DFT results

MACE-MPA-0 (machine-learned potential) gives GeHf3O8 [Amm2] a volume of 12 Å³/atom.

PET-OMat-S (machine-learned potential) gives orthorhombic AgAuTe [No. 63] (remark: doubtful: it relaxed to a cell whose proportions differ from the given one's by over 8%) a volume of 28 Å³/atom.

DFT-PBEsol gives monoclinic SrCuFeO3 [No. 10] a volume of 14 Å³/atom.

DFT-PBEsol predicts that cubic AuAg2 [No. 225] has a volume of 20 Å³/atom.

DFT-PBE gives tetragonal PbCaHf2O6 [No. 123] (at p = 3 GPa) a volume of 14 Å³/atom.

DFT (r2SCAN) predicts that monoclinic SnSiN2O [No. 9] has a volume of 15 Å³/atom.

PET-MAD-S 1.6 (machine-learned potential) predicts that K5LiSe3 [P-62m] (at 2 GPa) has a volume of 31 Å³/atom.

WC predicts that tetragonal LiBeAs [No. 129] (+1% [100] uniaxial strain) has a volume of 14 Å³/atom. Measurements on unstrained LiBeAs (P4/nmm) find a volume of 14.57 Å³/atom (diffraction).